r²SCAN run on ScSnSbS4, ultrathin sheet (remark: doubtful: differences from other cells or methods may come from unequal k-meshes, smearings or other settings) finished: electron effective mass = 0.90 m_e
MACE-MPA-0 (machine-learned potential) run on SnGe2SiO8 in Imm2, +3% biaxial strain in the (100) plane, other dimensions held finished: strain energy E_s = 29.19 meV per atom, average in-plane stress (tensile positive) = 14.47 GPa
r²SCAN run on W4MoC5 in Cm, -1% uniaxial strain along [010] finished: calculated band gap E_g = 0.00 eV
PET-OMat-S (machine-learned potential) run on CaCdCl4, ultrathin sheet, +3% uniaxial strain in its plane, at right angles to a shortest lattice vector, other dimensions held finished: frequency of the lowest Γ-point optical mode (negative values denote imaginary frequencies) = 54.62 cm^-1
SevenNet-0 (machine-learned potential) run on W2MoCrN4 in P3m1, -1% biaxial strain in the (10-10) plane finished: atomic volume = 9.9 Å3/atom
GGA-PBE run on GaAlSb2 in P3m1 (remark: doubtful: the gap is so narrow that the bands may be inverted) finished: electron effective mass = 0.02 m_e
GGA-PBE run on ZrCoSi2 in Pmn2_1 finished: N(E) within ~0.2 eV of E_F = 0.445 states/eV per atom
GGA-PBE run on Al6PAs3Sb2 in Cm, at 4 GPa (remark: doubtful) finished: hole effective mass (harmonic mean over directions) = 0.352 m_e
r²SCAN+D3(BJ) run on Be2AsI in P3m1 finished: electron effective mass = 0.40 m_e
GGA-PBEsol run on Cu2FeH6 in Fm-3m finished: N(E) within ~0.2 eV of E_F = 0.501 states/eV per atom, spin polarization near E_F = -59.49 %, maximum site-projected spin moment = 0.903 μ_B
GFN1-xTB (tight binding) run on Ti4VCrC4 in C2/m, -1.2% biaxial strain in the (001) plane finished: atomic volume = 10.3 Å3/atom
MACE-MPA-0 (machine-learned potential) run on hcp Sn in P63/mmc, started as hcp finished: total-energy difference E − E_P63/mmc = 74.59 meV per atom
GGA-PBE run on HfZrSn2Se8 in C2, -2% biaxial strain in the (010) plane finished: electron effective mass = 0.59 m_e
LDA run on TiMoS2Te2 in P-6m2 finished: N(E) within ~0.2 eV of E_F = 0.660 states/eV per atom
GGA-PBEsol run on tin monosulfide (SnS), ultrathin sheet finished: E_vac − E_VBM = 4.46 eV
r²SCAN run on Ba2Sb2O5 in P2_1/c, +1% biaxial strain in the (001) plane finished: atomic volume = 18.1 Å3/atom
AM05 run on CdZnO2 in P3m1, at 10 GPa (remark: doubtful: the gap is so narrow that the bands may be crossed or inverted) finished: calculated lowest direct band-gap energy E_dir = 0.059 eV
LAK run on SnGe in I-4m2 finished: N(E) within ~0.2 eV of E_F = 0.041 states/eV per atom
r²SCAN+rVV10 run on InAuO in P4/mmm (remark: doubtful: it relaxed to a cell whose proportions differ from the given one's by over 8%) finished: atomic volume = 17.4 Å3/atom
GGA-PBEsol run on Sr2PbTiO6 in P4/mmm finished: enthalpy of formation = -2.45 eV/atom
GGA-PBE run on Nb2CO in P-6m2 finished: enthalpy of formation = -1.18 eV/atom
PBE+D3(BJ) run on beta-indium(III) selenide finished: bulk elastic modulus = 40 GPa; vs experimental value: In2Se3 (beta' (monoclinic, layered), C2/m): bulk modulus = 41.7 GPa (powder, synchrotron XRD in diamond anvil cell)
SevenNet-l3i5+D3(BJ) (machine-learned potential) run on W2Mo2S7Se in P3m1 finished: elastic stiffness c44 = 9.47 GPa, ν (Hill average) = 0.300
GGA-PBE run on Ta3NbO10 in Pm, +0.5% uniaxial strain along [001] finished: atomic volume = 14.2 Å3/atom
MACE-MPA-0 (machine-learned potential) run on Zr2MnCoSe2 in R3m, -3% biaxial strain in the (0001) plane, other dimensions held finished: strain energy E_s = 38.29 meV per atom, average in-plane stress (tensile positive) = -13.09 GPa
PET-MAD-S 1.6 (machine-learned potential) run on ZrTi3N4 in Cmmm, +1.6% biaxial strain in the (001) plane, other dimensions held finished: strain energy E_s = 9.058 meV per atom, average in-plane stress (tensile positive) = 8.645 GPa
MACE-MPA-0 (machine-learned potential) run on Fe3WSb4 in P2/m finished: enthalpy of formation = 0.22 eV/atom
GGA-PBEsol run on InBCO, ultrathin sheet finished: frequency of the lowest Γ-point optical mode (negative values denote imaginary frequencies) = 78.07 cm^-1
PET-OMat-S+D3(BJ) (machine-learned potential) run on AgAuI2 in P3m1 finished: enthalpy of formation = -0.24 eV/atom
GGA-PBEsol run on Cu2ZnHfS4 in I-4, +1% uniaxial strain along [110] finished: c = 10.75 Å, mass density = 5.373 g/cm³, average distance from each atom to its closest neighbor = 2.304 Å, minimum first-shell distance around Cu = 2.284 Å, maximum distance from Cu to its first-shell neighbors = 2.286 Å, ⟨ε_⊥⟩ = -0.378 %
vdW-DF-C09 run on Al2Rh in P4/mmm finished: N(E) within ~0.2 eV of E_F = 0.418 states/eV per atom, ⟨v_F⟩ = 7.240 10⁵ m/s
LDA run on In2AlP2As in Imm2, on the lattice of In2GaP2As finished: calculated band gap E_g = 1.04 eV